First-principles data

compound, space group, functional, calculated direct band gap [eV], observed
elemental selenium (Se), #12, rev-vdW-DF2, 0.667, Se (P3221): smallest direct gap 1.95 eV (at an unstated temperature)
CaGa2Se2Te2, #5, PBEsol, 1.859, -